How well do first-principles methods describe Ag3F8 (P21/c)?

Volume: measured: 13.71 Å³/atom (diffraction) | calculated: r2SCANh 13.58 Å³/atom; r²SCAN 13.59 Å³/atom; r2SCAN+rVV10 12.97 Å³/atom